Task: estimate the AM05 result for HfSi<sub>2</sub> in Fddd, no. 70.
Answer: compression modulus 152 GPa

Q: What does r2SCAN+D3(BJ) give for HfSSe in P3m1, no. 156 (P3m1 atomic arrangement with 25% mixed pairs)?
A: The ΔE<sub>f</sub> is -1.72 eV atom⁻¹.

Q: What does DFT (PBE) give for ordered Ga<sub>0.2</sub>Al<sub>0.8</sub>P in I-4m2, no. 119 ((001) plane strained biaxially by -1%)?
A: The frequency of the lowest Γ-point optical mode (negative values denote imaginary frequencies) is 84.71 cm-1, the direction-averaged optical dielectric constant is 8.586 and the zero-frequency electronic refractive index (directional average) is 2.930.

Q: What does DFT (PBEsol) give for Li<sub>2</sub>CdSi in P-6m2, no. 187?
A: The atomic volume is 17.7 A^3/atom.

Task: estimate the PET-MAD-S 1.6 (machine-learned potential) result for orthorhombic PtSi in Pnma, no. 62 (external pressure of 6 GPa).
Answer: atomic volume 14.6 A^3/atom
Measurements on PtSi (Pnma) at ambient pressure find a volume of 14.95 Å³/atom (diffraction).

Task: estimate the DFT (PBE) result for HfTiSn2O8 in P3m1 (+1.5% uniaxial strain along [0001], other dimensions held).
Answer: avg. NN distance r<sub>NN</sub> 1.892 angstrom, minimum distance from Hf to its nearest neighbors 1.930 angstrom and maximum first-shell bond length around hafnium 1.959 angstrom

Q: What does DFT (PBE) give for CoIr<sub>2</sub>NiSi<sub>4</sub> in Pm, no. 6?
A: The ΔE<sub>f</sub> is -0.58 eV atom⁻¹.

Q: What does PW91 give for Sn5Si in P-3m1?
A: The Hill shear modulus is 21.52 GPa, the Young's modulus E in the Hill approximation is 54.76 GPa, the second-order elastic constant C<sub>11</sub> is 70.73 GPa, the second-order elastic constant C<sub>12</sub> is 28.49 GPa, the second-order elastic constant C<sub>13</sub> is 21.51 GPa and the second-order elastic constant C<sub>33</sub> is 76.90 GPa.

Q: What does DFT (PBEsol) give for Au<sub>2</sub>O<sub>3</sub> in Fdd2, no. 43?
A: The hole conductivity effective mass (directional harmonic mean) is 2.052 mₑ.

Task: estimate the DFT-LDA result for ordered PbS<sub>0.5</sub>Se<sub>0.5</sub> in R-3m, no. 166 (external pressure of 4.5 GPa) (remark: without LO-TO splitting).
Answer: top zone-centre optical mode 216 cm-1

Task: estimate the DFT (PBE) result for CuSeS in Pca2<sub>1</sub>, no. 29 ((001) plane strained biaxially by +2%).
Answer: atomic volume 18.5 A^3/atom

Task: estimate the rVV10 result for Pb<sub>3</sub>MgO<sub>4</sub> in P4/mmm, no. 123 (remark: without LO-TO splitting).
Answer: top zone-centre optical mode 554 cm-1